DFT results

## CsSr₂AsCl₂ [P-6m2]
WC results
calculated minimum direct band gap: 0.486 eV

## B33 ZrNi [Cmcm]
LDA results
density of electronic states g(E) within roughly 0.2 eV on either side of the Fermi level: 0.709 states/eV per atom
mean carrier speed at the Fermi energy: 3.207 10⁵ m/s

## ε-TiH2 [I4/mmm], -1% biaxial strain in the (110) plane
LDA results
atomic volume: 7 Å³ per atom
measured: unstrained TiH2 (I4/mmm): volume = 7.25 Å³/atom (diffraction)

## GaAlTe₃ [Imma]
optB88-vdW results
density of electronic states g(E) within roughly 0.2 eV on either side of the Fermi level: 0.293 states/eV per atom

## Li2GeTeO6 [R3]
revTPSS results
remark: doubtful: it includes the strain energy of another functional's geometry
enthalpy of formation: -1.6 eV per atom

## NiCoSi [Pnma]
GGA-PBEsol results
remark: doubtful: the average over energy may be far from the value at the Fermi level itself, and can even change the other way
density of electronic states g(E) within roughly 0.4 eV on either side of the Fermi level: 0.713 states/eV per atom

## Li₂CdSiSe₄ [I-4], under biaxial strain of +1.2% in the (001) plane
PET-OMat-S (machine-learned potential) results
atomic volume: 25 Å³ per atom

## BaSi2 [P6/mmm], at 1.5 GPa
GGA-PBEsol results
(V − V0)/V0: -2.345 %